1. HgGeI4, free-standing 2D crystal: HSE06 hybrid DFT electron affinity 4.60 eV
2. monoclinic MoW3S4Te4 (Pm, No. 6): PBE+D3(BJ) density of states within about 0.4 eV of the Fermi level 0.327 states/eV per atom
3. cubic CsSnCl3 (Pm-3m): PBE+SOC theoretical band gap 0.67 eV; vs experiment: band gap = 2.83 eV (cubic perovskite, powder, 300 K, UV-visible diffuse reflectance)
4. rhombohedral Mo-Co compound Mo6Co7 (R-3m, No. 166), ε_biax = +1.6% in the (0001) plane: WC density of states within about 0.4 eV of the Fermi level 1.186 states/eV per atom, spin polarisation near the Fermi level -6.23 %, largest spin moment on one atom 1.117 μB
5. Sr2PbTiO6 (P4/mmm): DFT (PBE) energy of formation -2.34 eV/atom
6. beta-silicon nitride, under an applied pressure of 5 GPa: HSE06@PBE theoretical smallest direct gap 6.108 eV; vs experiment: Si3N4 (cubic spinel, Fd-3m) at ambient pressure: band gap = 4.8 eV (powder, soft X-ray absorption and emission spectroscopy)
7. tetragonal bismuth ferrite, ε_biax = +1.6% in the (001) plane: r2SCAN meta-GGA net moment 0.00 μB/atom; vs experiment: BiFeO3 (perovskite): saturation moment per atom = 0.01 μB (in a saturating field, 5 K, weak ferromagnetism of canted antiferromagnet, epitaxial film, SQUID magnetometry)
8. cubic HfSnO3, under an applied pressure of 3 GPa: DFT (PBEsol) (remark: without LO-TO splitting) top optical phonon 618 cm-1
9. rock-salt niobium nitride: DFT (PBEsol) bulk modulus 335 GPa; vs experiment: bulk modulus = 348 GPa
10. tetragonal WVN2Se2 (P4/mmm, No. 123), ε_biax = +1.5% in the (001) plane: r2SCAN+rVV10 theoretical band gap 0.00 eV
11. rhombohedral Co-Ni-Cu compound CoNi2Cu (R3m, No. 160), uniaxial strain ε = +1.2% along [11-20]: EAM (force field) volume 11.2 Å³/atom
12. orthorhombic tantalum vanadium oxide TaVO4 (Cmmm, No. 65), antiferromagnetic order between adjacent (001) planes: DFT (PBE) largest spin moment on one atom 1.665 μB, energy relative to the ferromagnetic start 123.5 meV per V atom
13. CuGaSeTe (I212121), +3% biaxial strain in the (001) plane, other dimensions held: PET-MAD-S 1.6 (machine-learned potential) lowest optical phonon at the zone centre (negative if imaginary) 60.41 cm⁻¹
14. In3GaPSb3 (Pmm2), +0.75% biaxial strain in the (001) plane: r2SCAN+D3(BJ)-ATM energy relative to the unstrained cell 0.807 meV/atom, mean in-plane stress, positive in tension 0.556 GPa
15. chalcopyrite CuInSe2 (I-42d): PET-OMat-S (machine-learned potential) volume 25.4 Å³/atom; vs experiment: volume = 24.29 Å³/atom (diffraction)
16. tetragonal lanthanum gold cobalt antimonide La2AuCoSb4 (P-4m2, No. 115): PET-OMat-S (machine-learned potential) volume 25.7 Å³/atom